[HSE06] K2NiF4-type Ca2GeO4 [I4/mmm], +0.75% biaxial strain in the (100) plane: atomic volume = 12 Å³ per atom; vs experiment: unstrained Ca2GeO4 (Pnma): volume 14.46 Å³/atom (295 K, diffraction)
[PBEsol] tetragonal FePd5 [P4/mmm]: atomic volume = 14 Å³ per atom
[SOGGA] tetragonal BaCaPt [P4/nmm] (remark: doubtful): density of states N(E) averaged over approximately EF ± 0.2 eV = 0.536 states/eV per atom
[r²SCAN+rVV10] monoclinic Mn2GeCl6 [C2/m], all spins aligned parallel: largest on-site spin moment = 4.445 μB
[optPBE-vdW] SrMnIrAs2 [F222]: density of states N(E) averaged over approximately EF ± 0.4 eV = 0.535 states/eV per atom, largest on-site spin moment = 2.697 μB
[HSE06] high-temperature BaSiO3, (100) biaxial strain, ε = -3.6%: theoretical band gap = 6.5 eV
[LAK] tetragonal V2ReAl [P4_2/mmc]: density of states N(E) averaged over approximately EF ± 0.2 eV = 0.434 states/eV per atom
[PBEsol] tetragonal Mn2Hf2CSi2 [I4/mmm], ISPIN = 1: density of states N(E) averaged over approximately EF ± 0.4 eV = 0.873 states/eV per atom, total energy relative to the ferromagnetically initialized calculation = 48.75 meV per Mn atom
[EAM (force field)] CoNi7 [P-6m2]: C44 = 56.20 GPa, νH = 0.304, isotropic aggregate VP = 5.400 km/s, transverse elastic wave velocity in the polycrystal = 2.866 km/s, Debye temperature from elastic constants = 428.8 K
[r2SCAN] orthorhombic FePtNi4 [Cmmm]: density of states N(E) averaged over approximately EF ± 0.2 eV = 0.746 states/eV per atom, spin polarization ratio near the Fermi energy = -58.21 %, largest on-site spin moment = 3.245 μB
[r2SCAN] rhombohedral TiVN2 [R-3m], uniaxially strained by +2.4% along [11-20], zero transverse strain: mean nearest-neighbor separation = 2.083 Å, minimum first-shell distance around Ti = 2.092 Å, longest center-to-vertex distance in the Ti coordination polyhedron = 2.116 Å
[PET-OMAD-S (machine-learned potential)] Mg3HgS4 [P-43m]: compression modulus = 57 GPa
[r2SCAN] rhombohedral Zr6CSb [R-3]: density = 6.734 g/cc, mean nearest-neighbor separation = 2.373 Å, length of lattice vector a = 8.715 Å, lattice constant c = 7.661 Å, average distance from the Zr site to its first coordination shell = 2.265 Å
[OFR2] monoclinic CaHgAs [C2/m] (remark: doubtful: the gap is so narrow that the bands may be inverted): mh* (harmonic average over directions) = 0.339 m_e
[HSE06] cubic LuNbCo4 [F-43m]: density of states N(E) averaged over approximately EF ± 0.2 eV = 0.538 states/eV per atom
[HSE06] orthorhombic KAlTe2 [Cccm]: theoretical direct band gap = 2.660 eV, E − E(C2/c) = 35.30 meV/atom
[TASK] tetragonal Sr2NiO2Cl2 [I4/mmm], spin-polarized, FM: density of states N(E) averaged over approximately EF ± 0.4 eV = 0.297 states/eV per atom, spin polarization ratio near the Fermi energy = -67.40 %, largest on-site spin moment = 1.059 μB
[r2SCAN] monoclinic Tl2GeBr3Cl2I [Cm]: theoretical band gap = 0.9 eV
[MACE-MPA-0 (machine-learned potential)] cubic Cu2MnGa [Fm-3m]: heat of formation = -0.1 eV/atom
[TASK] rhombohedral BiCrF6 [R-3]: magnetization M = 0.4 μ_B/atom
[r²SCAN+rVV10] tetragonal Mg4Sc5Ni [P4/mmm], +1% [001] uniaxial strain: atomic volume = 22 Å³ per atom
[r²SCAN+D3(BJ)] monoclinic TaMo3SSe7 [Pm]: heat of formation = -0.8 eV/atom
[PBEsol] rhombohedral Hf3In2 [R-3m], external pressure of 2 GPa: atomic volume = 21 Å³ per atom
[MACE-MPA-0 (machine-learned potential)] orthorhombic YNiMn [Pmma] (remark: doubtful: it relaxed to a cell whose proportions differ from the given one's by over 8%): Voigt–Reuss–Hill shear modulus = 35.15 GPa, Young's modulus E in the Hill approximation = 92.57 GPa, νH = 0.317, isotropic aggregate VP = 4.567 km/s, transverse elastic wave velocity in the polycrystal = 2.365 km/s, Debye temperature from elastic constants = 301.6 K
[PET-MAD-S 1.6 (machine-learned potential)] rhombohedral Au6Ga [R-3]: atomic volume = 18 Å³ per atom
[HSE06] hexagonal CaAgAs [P6_3mc]: theoretical direct band gap = 0.764 eV
[r2SCAN] tetragonal Ba2Ag4Sn3P [P-4m2], +3% shear deformation between [110] and [001]: mean nearest-neighbor separation = 2.921 Å, minimum first-shell distance around Ag = 2.731 Å, longest center-to-vertex distance in the Ag coordination polyhedron = 2.805 Å
[r2SCAN] monoclinic InGeSb [Cm]: heat of formation = 0.1 eV/atom
[SevenNet-l3i5 (machine-learned potential)] orthorhombic RuNi6Cu5 [Immm]: Voigt–Reuss–Hill shear modulus = 62.31 GPa, Young's modulus E in the Hill approximation = 167.0 GPa, νH = 0.340, isotropic aggregate VP = 5.239 km/s, transverse elastic wave velocity in the polycrystal = 2.577 km/s, Debye temperature from elastic constants = 383.1 K
[HISS] tetragonal Ba2YAuO6 [P4/mmm], P4/mmm-type order, 33% pairs of dissimilar atoms: theoretical band gap = 0.0 eV
[r²SCAN+D3(BJ)] rhombohedral Sc2CI2 [R-3m], initialized in the R-3m phase: E − E(P-3m1) = 0.53 meV/atom
[r²SCAN+D3(BJ)] trigonal HfVPb3S10 [P3m1], constrained to the HfVSn3S10 lattice: magnetization M = 0.1 μ_B/atom